DFT results

* Pb3Si2Sn3 [Pmm2]: PBEsol mean atomic volume 32.8 A^3/atom
* Ga3B3N5As [Cm], +0.8% uniaxial strain along [100]: PBEsol calculated electronic band gap 0.51 eV
* AsAu2Cl [R3m]: PBEsol+D4 formation energy 0.14 eV atom⁻¹
* SnGe3 [R3m], +0.5% biaxial strain in the (0001) plane: PBEsol mean atomic volume 25.9 A^3/atom
* GaInS2, freestanding sheet, in-plane εxx = εyy = +2%: PBEsol ΔE vs. the undeformed cell 6.053 meV per atom, average in-plane stress (tensile positive) 1.683 N/m
* Cu2GaO4Sc [P-3m1]: PBE lowest optical-branch frequency at the BZ center (negative for an imaginary mode) 50.11 cm⁻¹, mean electronic dielectric constant ε∞ 5.904
* CrOBr, sheet: HSE06 largest local magnetic moment (spin contribution) 2.467 Bohr magnetons
* Cd5Se2Te3 [I-4m2], [110]–[001] shear strain: +3.6%: r2SCAN+D3(BJ)+SOC calculated smallest valence-to-conduction band gap at the same k-point 0.774 eV
* fcc Ir [Fm-3m]: PBE K0 352 GPa [lab value: bulk modulus 341 GPa (fcc, 300 K, neon pressure medium, to 70 GPa, XRD compression)]
* ThCr2Si2-type BaCo2As2 [I4/mmm]: AM05 net magnetization 0.21 Bohr magnetons per atom
* Pb3SSe2 [P-3m1]: PET-MAD-S 1.6 (machine-learned potential) (remark: without LO-TO splitting) top zone-centre optical mode 195 cm⁻¹
* BGaP2 [P-4m2]: PBE harmonic mean of the directional hole effective masses 0.244 m0, arithmetic mean of the Voigt and Reuss shear moduli 81.58 GPa, E_VRH 195.8 GPa, elastic modulus C11 222.3 GPa, elastic modulus C12 30.12 GPa
* PtCdGa4Bi4 [C222], at 4.5 GPa: PBE DOS within ~0.2 eV of EF 0.446 states/eV per atom
* MoSe3TeW [P3m1], uniaxial [1-100] strain of -1.5%: PBE+D3(BJ) (remark: without LO-TO splitting) top zone-centre optical mode 345 cm⁻¹
* HfN [P6_3/mmc]: PBE (remark: doubtful) mean atomic volume 11.7 A^3/atom [lab value: HfN (Fm-3m): volume 11.53 Å³/atom (diffraction)]
* GeO8Zr3 [Pmmm]: PBEsol mean atomic volume 10.4 A^3/atom [lab value: GeO8Zr3 (I-42m): volume 10.91 Å³/atom (diffraction)]
* CaPb3Se2S2 [P4/mmm]: PBEsol mean atomic volume 26.4 A^3/atom
* Ge5S4Se6 [P-3m1], +2.4% biaxial strain in the (0001) plane: vdW-DF-C09 calculated electronic band gap 0.00 eV
* Mg3O4Zn [Pm-3m], [001]–[110] shear strain: +2.25%: PBE (remark: doubtful) harmonic mean of the directional hole effective masses 0.817 m0
* Mo3SeTe7W, freestanding sheet, in-plane εxx = εyy = +1.5%: PBE DOS within ~0.2 eV of EF 0.256 states/eV per atom
* GeO8Sn3 [I-42m]: HSE06@PBE calculated electronic band gap 2.61 eV
* BaO9Ru3Sr2 [P4/mmm]: PBE formation energy -1.77 eV atom⁻¹
* Se2V, freestanding sheet, in-plane εxx = εyy = +2%: PBEsol (remark: without LO-TO splitting) top zone-centre optical mode 338 cm⁻¹
* AlAsCo2Y2 [P4mm], at the lattice parameters of La2Co2AlAs: PBE DOS within ~0.2 eV of EF 0.868 states/eV per atom, spin polarization near EF 18.57 %, largest local magnetic moment (spin contribution) 0.610 Bohr magnetons
* BN, sheet, +2% biaxial strain in its plane: PBEsol IP 5.97 eV
* Ge2PbTa [Pmm2]: PET-OMAD-S (machine-learned potential) lowest optical-branch frequency at the BZ center (negative for an imaginary mode) -78.11 cm⁻¹
* C3HfTa2 [P-3m1], uniaxial [1-100] strain of -0.5%: LDA DOS within ~0.2 eV of EF 0.277 states/eV per atom
* tetragonal As2BaNi2 [I4/mmm]: SevenNet-0 (machine-learned potential) formation energy -0.68 eV atom⁻¹
* Ga3InO6 [Cm], (001)-plane biaxial strain: +3%: HSE06@PBE calculated smallest valence-to-conduction band gap at the same k-point 2.835 eV [lab value: In0.5Ga1.5O3 (alloy, monoclinic beta-Ga2O3 type (dominant), C2/m): band gap 4.55 eV (film)]
* S2Se2SnV [P3m1], (0001)-plane biaxial strain: +2.25%: PBE+D3(BJ) net magnetization 0.17 Bohr magnetons per atom
* Ti2SiGeO8 [Imm2], on the lattice of Sn2SiGeO8: LAK harmonic mean of the directional hole effective masses 1.779 m0
* Ca3CoGe2O8 [C2/c]: PBE+U largest local magnetic moment (spin contribution) 2.730 Bohr magnetons